Computed values

formula; symmetry; system; functional; remark; result; experiment
Y2TaNbO8; C2; +2.4% biaxial strain in the (010) plane, other dimensions held; PBEsol; doubtful; "mh* (harmonic average over directions) 1.711 mₑ; energy difference ΔE with respect to the unstrained lattice 16.57 meV atom⁻¹"; -
BiTiO3; Pm-3m; at 4 GPa; WC; -; DOS near EF (about ±0.2 eV) 0.437 states/eV per atom; -
ZnO; F-43m; -; WC; -; mean atomic volume 11.8 A^3/atom; ZnO (P63mc): volume 11.90 Å³/atom (293 K, diffraction)
ordered BaHf0.5Zr0.5O3; R-3m; on the lattice of Pb2HfZrO6; PBE0; -; theoretical band gap 5.62 eV; -
LuBiSc2O6; R32; -; r2SCAN; doubtful: it includes the strain energy of another functional's geometry; formation enthalpy -3.10 eV atom⁻¹; -
N3TaTi2; P-6m2; -; PBE; -; magnetic moment 0.20 μB per atom; -
rock-salt INa; -; +1.6% biaxial strain in the (110) plane; LDA; -; "energy difference ΔE with respect to the unstrained lattice 1.845 meV atom⁻¹; average in-plane stress (tensile positive) 0.590 GPa"; -
InGa2PAs2; Imm2; -; PBE; -; mh* (harmonic average over directions) 0.080 mₑ; -
LiNbS2; P-6m2; -; PBE; doubtful: it includes the strain energy of another functional's geometry; energy relative to the ordered P63/mmc structure 287.4 meV atom⁻¹; -
ordered Hf0.5Zr0.5NbO4; Pmm2; -; PBEsol; -; mean atomic volume 10.6 A^3/atom; -
C2N3Nb4V; P-6m2; -; MACE-MPA-0 (machine-learned potential); -; mean atomic volume 10.8 A^3/atom; -
CaO6PbZr2; I-42m; on the lattice of SrPbZr2O6; revTPSS; doubtful; CBM effective mass 0.49 mₑ; -
4H-SZn; -; started as P63mc; PBEsol; -; ΔE relative to R3m 0.28 meV atom⁻¹; -
TiCuPtAl; P4mm; -; SevenNet-l3i5 (machine-learned potential); -; mean atomic volume 14.7 A^3/atom; -
MgCdF4; Cmmm; +3% biaxial strain in the (010) plane, other dimensions held; LDA; without LO-TO splitting; highest Γ-point phonon frequency 472 1/cm; -
cubic Br3CsPb; Pm-3m; -; LDA; -; mean atomic volume 38.7 A^3/atom; volume 40.45 Å³/atom (diffraction)
Sr2NbTiO6; I4/m; -; PW91; -; DOS near EF (about ±0.2 eV) 0.213 states/eV per atom; -
CoMgO2; R-3m; -; PBEsol; -; mean atomic volume 9.2 A^3/atom; -
double perovskite FeO6Sr2W; -; -; PBE+U; -; formation enthalpy -2.68 eV atom⁻¹; -
O7PSc3; R3m; -; PBEsol; -; "mass density 3.216 g/cm3; nearest-neighbor distance averaged over all atoms 1.790 Å; cell length a 8.305 Å; unit-cell parameter c 7.205 Å; ⟨dNN⟩ (Sc site, 5-fold coordination) 2.062 Å"; -
Co3Rh3Ti2; P-4m2; +1.5% biaxial strain in the (001) plane; PBE; doubtful; magnetic moment 0.24 μB per atom; -
ordered Ga0.5Al0.5N; Cm; -0.5% uniaxial strain along [010]; PBEsol; -; "cell length a 16.37 Å; b 3.130 Å; unit-cell parameter c 5.098 Å; mass density 4.757 g/cm3; nearest-neighbor distance averaged over all atoms 1.902 Å; minimum first-shell distance around Ga 1.931 Å"; -
face-centered cubic Ru; -; -; PBE; doubtful; Fermi-surface average of vF 6.661 10⁵ m/s; -
InSe; -; 2D sheet, +1% biaxial strain in its plane; GLLB-SC; -; theoretical band gap 2.24 eV; -